DFT results

Measurements on MgO (Fm-3m) find a formation enthalpy of -601.6 kJ/mol (298 K, microcrystal). We ran GGA-PBE on MgO (Fm-3m) and found that its formation enthalpy is -2.68 eV/atom.
When HfTi3Se8 (P-43m, cubic) is calculated with PET-OMAD-S (machine-learned potential), the atomic volume is 21.1 Å^3/atom.
When KCu2NbSe4 (Ama2, orthorhombic) (at 2 gigapascals) is calculated with GGA-PBE (remark: doubtful), the hole effective mass (harmonic mean over directions) is 0.981 m0.
We ran GGA-PBE on a 2D form of WSe2 (same cell size and shape as WS2) and found that its theoretical minimum direct energy gap is 2.140 eV.
We ran SCAN on antiperovskite Cr3GaN (Pm-3m) and found that its DOS near EF (about ±0.2 eV) is 0.889 states/eV per atom.
When TaCr2CN2 (Amm2, orthorhombic) is calculated with MACE-MPA-0 (machine-learned potential), the B0 is 260 GPa.
We ran PET-OMat-S (machine-learned potential) on YScTaNbO8 (P2, monoclinic) (uniaxial ε_[001] = -3.6%, ε⊥ = 0) and found that its E_strained − E_unstrained is 13.95 meV atom⁻¹ and its uniaxial tensile stress (negative in compression) is -10.10 GPa.
We ran WC on Al4P3As (I-42m, tetragonal) and found that its average electron effective mass is 0.30 m0.
We ran PET-OMAD-S (machine-learned potential) on Hf2ZrCN2 (P3m1, trigonal) and found that its B0 is 239 GPa.
We ran WC on B2 NiAl (Pm-3m) (+2% uniaxial strain along [110]) and found that its DOS near EF (about ±0.2 eV) is 0.428 states/eV per atom and its Fermi-surface average of vF is 6.897 10⁵ m/s.
In experiments on LuNi4P2 (P42/mnm), the band gap is 0 eV (a metal, no gap). We ran SCAN on LuNi4P2 (P42/mnm, tetragonal) and found that its theoretical band gap Eg is 0.00 eV.
We ran GGA-PBE on Ba2MnVO6 (Pmm2, orthorhombic) (remark: doubtful: it includes the strain energy of another functional's geometry) and found that its formation enthalpy is -2.59 eV/atom.
We ran GGA-PBE on PdAu3 (C2/m, monoclinic) ((100)-plane biaxial strain: +0.8%) and found that its theoretical band gap Eg is 0.00 eV.
When RuFe2Pt (P4/mmm, tetragonal) is calculated with GGA-PBEsol (remark: not the ground state), the atomic volume is 12.9 Å^3/atom.
We ran r²SCAN on a sheet of InI and found that its EA is 2.52 eV.
When a 2D form of SnGeSb4Te8 (-1% uniaxial strain along the shortest lattice vector) is calculated with GGA-PBE, the a-axis lattice constant is 4.279 Å, the lattice parameter b is 7.525 Å, the average nearest-neighbour interatomic distance is 3.018 Å, the z_max − z_min of the atomic positions is 11.06 Å, the shortest Sb–neighbor distance in the first coordination shell is 2.992 Å and the first-shell Sb bond distance (max.) is 3.247 Å.
When CrFeN2 (P-4m2, tetragonal) is calculated with GGA-PBEsol, the atomic volume is 9.5 Å^3/atom.
When BiSc2InN4 (P4/mmm, tetragonal) ((001)-plane biaxial strain: +2%) is calculated with PET-OMat-S (machine-learned potential), the E_strained − E_unstrained is 9.704 meV atom⁻¹ and the mean in-plane stress σ∥ (positive = tensile) is 5.539 GPa.
When HgSO4 (F-43m, cubic) is calculated with PBE+D3(BJ), the theoretical minimum direct energy gap is 1.423 eV.
When WMoO6 (P4mm, tetragonal) ((001)-plane biaxial strain: -1%) is calculated with GGA-PBE, the theoretical minimum direct energy gap is 0.176 eV.
We ran GGA-PBEsol on IrIn3 (P42/mnm, tetragonal) and found that its DOS near EF (about ±0.4 eV) is 0.318 states/eV per atom.
We ran PBE+D3(BJ) on W2S3Se (Cm, monoclinic) ((100)-plane biaxial strain: -2%) and found that its a-axis lattice constant is 12.54 Å, its lattice parameter b is 3.124 Å, its unit cell dimension c is 5.405 Å, its mass density is 8.601 g/cm3, its average nearest-neighbour interatomic distance is 2.416 Å and its shortest S–neighbor distance in the first coordination shell is 2.392 Å.
When Ru4GeSi3 (R3, rhombohedral) is calculated with PET-OMat-S (machine-learned potential), the formation enthalpy is -0.51 eV/atom.
When Tl2TaNbO6 (P4/mmm, tetragonal) is calculated with MACE-MPA-0+D3(BJ) (machine-learned potential) (remark: without LO-TO splitting), the highest-frequency Γ mode without LO–TO splitting is 692 1/cm.